Simulation summary

We ran DFT-r2SCAN on BaAu<sub>2</sub> [P6/mmm, No. 191] and found that its crystal density is 10.38 g cm⁻³, its average distance from each atom to its closest neighbor is 3.029 Å, its a-axis lattice constant is 4.846 Å, its unit-cell edge length c is 4.182 Å and its mean Au-site bond distance (CN = 3) is 2.798 Å. Measurements on it find a = 4.804, c = 4.119 Å (diffraction). When SrCoF<sub>6</sub> [R-3m, No. 166] is calculated with DFT-r2SCAN, the crystal density is 4.292 g cm⁻³, the average distance from each atom to its closest neighbor is 1.946 Å, the a-axis lattice constant is 7.131 Å, the unit-cell edge length c is 6.866 Å and the mean Sr-site bond distance (CN = 12) is 2.696 Å. We ran DFT-r2SCAN on Ti<sub>3</sub>WN<sub>6</sub> [Cmc2<sub>1</sub>, No. 36] and found that its crystal density is 6.207 g cm⁻³, its average distance from each atom to its closest neighbor is 1.928 Å, its a-axis lattice constant is 8.020 Å, its b is 10.93 Å, its unit-cell edge length c is 5.023 Å and its mean Ti-site bond distance (CN = 7) is 2.204 Å. We ran DFT-r2SCAN on ordered TaRhGa<sub>0.5</sub>Al<sub>0.5</sub> [P-6m2, No. 187] and found that its crystal density is 12.16 g cm⁻³, its average distance from each atom to its closest neighbor is 2.593 Å, its a-axis lattice constant is 4.444 Å, its unit-cell edge length c is 5.305 Å and its mean Ta-site bond distance (CN = 14) is 2.855 Å. When Mg<sub>6</sub>S<sub>3</sub>Se<sub>2</sub>Te [R3m, No. 160] is calculated with DFT-r2SCAN, the crystal density is 2.871 g cm⁻³, the average distance from each atom to its closest neighbor is 2.503 Å, the a-axis lattice constant is 4.159 Å, the unit-cell edge length c is 61.13 Å and the mean Mg-site bond distance (CN = 4) is 2.551 Å. We ran DFT-r2SCAN on Zr2IrCo3Si4 [P-4m2] and found that its crystal density is 7.953 g cm⁻³, its average distance from each atom to its closest neighbor is 2.375 Å, its a-axis lattice constant is 3.867 Å, its unit-cell edge length c is 9.269 Å and its mean distance between the Co site and its first-shell neighbors is 2.262 Å. When Ir<sub>7</sub>Pd<sub>2</sub> [P-31m, No. 162] is calculated with DFT-PBEsol, the crystal density is 20.34 g cm⁻³, the average distance from each atom to its closest neighbor is 2.682 Å, the a-axis lattice constant is 4.703 Å, the unit-cell edge length c is 6.640 Å and the mean Pd-site bond distance (CN = 12) is 2.725 Å. We ran DFT-PBEsol on BeZnSeTe [R3m, No. 160] and found that its crystal density is 5.250 g cm⁻³, its average distance from each atom to its closest neighbor is 2.326 Å, its a-axis lattice constant is 3.981 Å, its unit-cell edge length c is 19.43 Å and its mean Be-site bond distance (CN = 4) is 2.381 Å. When Lu<sub>3</sub>InN<sub>2</sub> [P6<sub>3</sub>/mmc, No. 194] is calculated with DFT-r2SCAN, the crystal density is 10.66 g cm⁻³, the average distance from each atom to its closest neighbor is 2.486 Å, the a-axis lattice constant is 3.401 Å, the unit-cell edge length c is 20.77 Å and the mean distance between the Lu site and its first-shell neighbors is 2.367 Å. We ran r2SCAN+rVV10 on NiTa<sub>2</sub>Br<sub>12</sub> [P-1, No. 2] and found that its crystal density is 5.490 g cm⁻³, its average distance from each atom to its closest neighbor is 2.489 Å, its a-axis lattice constant is 6.393 Å, its b is 6.897 Å, its unit-cell edge length c is 11.20 Å and its mean distance between the Br site and its first-shell neighbors is 2.540 Å. When Ta2PdSb3 [P-4m2] is calculated with DFT-r2SCAN, the crystal density is 11.32 g cm⁻³, the average distance from each atom to its closest neighbor is 2.830 Å, the a-axis lattice constant is 3.833 Å, the unit-cell edge length c is 8.326 Å and the mean Ta-site bond distance (CN = 9) is 2.904 Å. When PbSiGe<sub>2</sub> [Pmm2, No. 25] is calculated with DFT-r2SCAN, the crystal density is 6.039 g cm⁻³, the average distance from each atom to its closest neighbor is 2.515 Å, the a-axis lattice constant is 4.170 Å, the b is 4.174 Å, the unit-cell edge length c is 12.02 Å and the mean Pb-site bond distance (CN = 4) is 2.667 Å. We ran DFT-r2SCAN on SrAlBr6 [Fm-3m] and found that its crystal density is 2.979 g cm⁻³, its average distance from each atom to its closest neighbor is 2.543 Å, its a-axis lattice constant is 10.98 Å and its mean Sr-site bond distance (CN = 6) is 3.015 Å. When InGa<sub>6</sub>As<sub>7</sub> [R3m, No. 160] is calculated with DFT-r2SCAN, the crystal density is 5.317 g cm⁻³, the average distance from each atom to its closest neighbor is 2.463 Å, the a-axis lattice constant is 4.053 Å, the unit-cell edge length c is 69.64 Å and the mean As-site bond distance (CN = 4) is 2.485 Å. We ran DFT-r2SCAN on YIr<sub>2</sub>GeP [I4mm, No. 107] and found that its crystal density is 11.60 g cm⁻³, its average distance from each atom to its closest neighbor is 2.509 Å, its a-axis lattice constant is 4.041 Å, its unit-cell edge length c is 10.11 Å and its mean Ir-site bond distance (CN = 4) is 2.427 Å. When CoPtSi [P6<sub>3</sub>/mmc, No. 194] is calculated with DFT-PBEsol, the crystal density is 12.79 g cm⁻³, the average distance from each atom to its closest neighbor is 2.408 Å, the a-axis lattice constant is 3.958 Å, the unit-cell edge length c is 5.402 Å and the mean Pt-site bond distance (CN = 14) is 2.661 Å. When USi<sub>3</sub> [Pm-3m, No. 221] (under biaxial strain of +0.5% in the (001) plane) is calculated with DFT-r2SCAN, the crystal density is 8.261 g cm⁻³, the average distance from each atom to its closest neighbor is 2.836 Å, the shortest bond length from U to its first coordination sphere is 2.836 Å, the longest U bond length in the first coordination shell is 2.848 Å and the (001) out-of-plane strain is -0.306 %. Experimentally, unstrained USi3 (L12 type, Pm-3m) has a density of 8.15 g/cm³ (X-ray). When ordered GaSn<sub>0.5</sub>Ge<sub>0.5</sub>SbTe<sub>4</sub> [Pm, No. 6] is calculated with r2SCAN+rVV10, the crystal density is 6.296 g cm⁻³, the average distance from each atom to its closest neighbor is 2.864 Å, the a-axis lattice constant is 7.422 Å, the b is 4.144 Å, the unit-cell edge length c is 14.03 Å and the β (conventional cell) is 102.9 deg. When SiC [P-4m2] is calculated with DFT-r2SCAN, the crystal density is 3.154 g cm⁻³, the average distance from each atom to its closest neighbor is 1.798 Å, the a-axis lattice constant is 2.916 Å, the unit-cell edge length c is 9.932 Å and the mean C-site bond distance (CN = 4) is 1.780 Å. In the lab, SiC (hexagonal, P63mc) shows a density of 3.2 g/cm³ (300 K). When ScC<sub>2</sub> [C2/c, No. 15] is calculated with DFT-PBEsol, the crystal density is 3.419 g cm⁻³, the average distance from each atom to its closest neighbor is 1.599 Å, the a-axis lattice constant is 5.774 Å, the b is 3.777 Å, the unit-cell edge length c is 6.323 Å and the β (conventional cell) is 103.6 deg. We ran DFT-r2SCAN on Nb5W4Ta [P4/mmm] and found that its crystal density is 13.44 g cm⁻³, its average distance from each atom to its closest neighbor is 2.795 Å, its a-axis lattice constant is 3.239 Å, its unit-cell edge length c is 16.26 Å and its mean Ta-site bond distance (CN = 8) is 2.857 Å. We ran DFT-r2SCAN on SrMgAg<sub>4</sub>Sn<sub>2</sub> [R-3m, No. 166] and found that its crystal density is 7.223 g cm⁻³, its average distance from each atom to its closest neighbor is 2.827 Å, its a-axis lattice constant is 4.756 Å, its unit-cell edge length c is 27.49 Å and its mean distance between the Ag site and its first-shell neighbors is 3.019 Å. We ran DFT-r2SCAN on ScCu<sub>2</sub>Zn [Pm-3m, No. 221] and found that its crystal density is 6.714 g cm⁻³, its average distance from each atom to its closest neighbor is 2.579 Å and its a-axis lattice constant is 6.170 Å. When C<sub>6</sub>H<sub>4</sub>BrN<sub>3</sub> [Fdd2, No. 43] is calculated with rVV10, the crystal density is 1.977 g cm⁻³, the average distance from each atom to its closest neighbor is 1.251 Å, the a-axis lattice constant is 14.35 Å, the b is 22.56 Å, the unit-cell edge length c is 8.218 Å and the mean distance between the Br site and its first-shell neighbors is 2.060 Å. When AgNCO [Pm] (Pm order with 100% unlike pairs) is calculated with r2SCAN+D3(BJ), the crystal density is 4.419 g cm⁻³ and the average distance from each atom to its closest neighbor is 1.467 Å. When Ga<sub>2</sub>AlN<sub>2</sub>As [P3m1, No. 156] is calculated with DFT-r2SCAN, the crystal density is 5.173 g cm⁻³, the average distance from each atom to its closest neighbor is 2.034 Å, the a-axis lattice constant is 3.395 Å, the unit-cell edge length c is 8.662 Å and the mean As-site bond distance (CN = 4) is 2.339 Å. We ran DFT-PBEsol on DyPtPb [F-43m] (remark: not the ground state) and found that its crystal density is 12.68 g cm⁻³, its average distance from each atom to its closest neighbor is 2.886 Å, its a-axis lattice constant is 6.664 Å and its mean Pt-site bond distance (CN = 8) is 2.886 Å. When ordered YSe<sub>0.8</sub>S<sub>0.2</sub> [I4/mmm, No. 139] is calculated with DFT-r2SCAN, the crystal density is 5.634 g cm⁻³, the average distance from each atom to its closest neighbor is 2.810 Å, the a-axis lattice constant is 4.029 Å, the unit-cell edge length c is 28.78 Å and the mean Y-site bond distance (CN = 6) is 2.864 Å. We ran DFT-r2SCAN on BaZnGa2Cd [I-4m2] and found that its crystal density is 6.395 g cm⁻³, its average distance from each atom to its closest neighbor is 2.840 Å, its a-axis lattice constant is 4.603 Å and its unit-cell edge length c is 11.14 Å. When alpha-GaAgO2 [R-3m] is calculated with DFT-r2SCAN, the crystal density is 7.232 g cm⁻³, the average distance from each atom to its closest neighbor is 2.024 Å, the a-axis lattice constant is 2.991 Å, the unit-cell edge length c is 18.63 Å and the mean Ga-site bond distance (CN = 6) is 1.999 Å. In experiments on it, a = 2.991, c = 18.555 Å (3-layer polytype, powder XRD). When LaOsSbO6 [P312] is calculated with DFT-PBEsol, the crystal density is 7.227 g cm⁻³, the average distance from each atom to its closest neighbor is 2.046 Å, the a-axis lattice constant is 5.351 Å and the unit-cell edge length c is 5.068 Å. We ran DFT-r2SCAN on BiSbSe3 [P21/m] and found that its crystal density is 6.142 g cm⁻³, its average distance from each atom to its closest neighbor is 2.784 Å, its a-axis lattice constant is 7.021 Å, its b is 4.089 Å, its unit-cell edge length c is 10.82 Å and its β (conventional cell) is 98.85 deg.